First-principles data

Li2CuHgSb2 (P3m1), 1 + 1 superlattice / rSCAN / cell volume per atom 20.9 Å3/atom
Y3Si2F (P-4m2) / PET-MAD-S 1.6 (machine-learned potential) / cell volume per atom 23.6 Å3/atom
trigonal ScGdO₃ (P3m1, No. 156), 3 + 3 superlattice / MACE-MPA-0 (machine-learned potential) / cell volume per atom 12.9 Å3/atom [measured: ScGdO3 (Pnma): volume = 12.47 Å³/atom (diffraction)]
tetragonal ordered Al₀.₅Ga₀.₅P (P4̄m2, No. 115), 3 + 3 superlattice / MACE-MPA-0+D3(BJ) (machine-learned potential) / cell volume per atom 20.2 Å3/atom
triclinic Cu₃NiIr₂Co₂ (P1, No. 1), 2 + 2 superlattice / DFT-PBE / cell volume per atom 12.4 Å3/atom
trigonal AlBP₂ (P3m1, No. 156) / PET-OMAD-S (machine-learned potential) / cell volume per atom 15.7 Å3/atom
trigonal BiSnNi₂ (P3̄m1, No. 164), 4 + 4 superlattice / DFT (r2SCAN) / cell volume per atom 18.1 Å3/atom
triclinic Sr₂SeSO₆ (P1̄, No. 2), 2 + 2 superlattice / DFT-PBEsol / cell volume per atom 14.5 Å3/atom
monoclinic ordered Ga₀.₅Al₀.₅Sb (Cm, No. 8) / DFT-PBEsol / cell volume per atom 29.0 Å3/atom
orthorhombic ordered Ti₃Al₀.₅In₀.₅C (Pmma, No. 51), 2 + 2 superlattice / DFT-PBEsol / cell volume per atom 14.5 Å3/atom
tetragonal SnCsClIBr (P4/mmm, No. 123), 2 + 2 superlattice / DFT (r2SCAN) / cell volume per atom 41.1 Å3/atom
Ge4SSe2Te (Pm) / DFT (LDA) / cell volume per atom 22.1 Å3/atom
tetragonal NiMnInAl (P4mm, No. 99), 3 + 3 superlattice / DFT-PBE / cell volume per atom 14.6 Å3/atom
monoclinic AlGaO₃ (Cm, No. 8) / MACE-MPA-0 (machine-learned potential) / cell volume per atom 10.3 Å3/atom
monoclinic ordered TiS₀.₅SeTe₀.₅ (Pm, No. 6) / DFT (LDA) / cell volume per atom 21.6 Å3/atom
MgCdSeS (I212121), 1 + 1 superlattice / PET-OMAD-S (machine-learned potential) / cell volume per atom 25.3 Å3/atom
hexagonal CuTaS₂ (P6₃mc, No. 186) / vdW-DF-cx / cell volume per atom 16.1 Å3/atom
hexagonal NbTa₂C₃ (P6̄2m, No. 189) / DFT-PBEsol / cell volume per atom 11.3 Å3/atom
Pt2NiPdGe4 (P21), 2 + 2 superlattice / optB88-vdW / cell volume per atom 16.4 Å3/atom
tetragonal HfSiO₄ (I4₁md, No. 109) / DFT-PBEsol / cell volume per atom 10.1 Å3/atom [measured: HfSiO4 (I41/amd): volume = 10.73 Å³/atom (diffraction)]
tetragonal AuSnAl₆ (P4/nmm, No. 129), 2 + 2 superlattice / DFT (r2SCAN) / cell volume per atom 17.4 Å3/atom
tetragonal AgAl (P4/nmm, No. 129) / PET-OMAD-S (machine-learned potential) / cell volume per atom 16.3 Å3/atom [measured: AgAl (R-3m): volume = 17.18 Å³/atom (diffraction)]
orthorhombic VGeSi (F222, No. 22) / DFT (r2SCAN) / cell volume per atom 13.5 Å3/atom
monoclinic Al₂CuCo (P2₁, No. 4) / DFT-PBEsol / cell volume per atom 12.3 Å3/atom